Calculated properties

Stillinger-Weber (force field) run on cadmium sulfide (CdS) in P6_3mc, hexagonal, at 12 GPa finished: volume = 21.1 Å^3/atom; vs expt.: CdS (F-43m) at ambient pressure: volume = 24.81 Å³/atom (diffraction)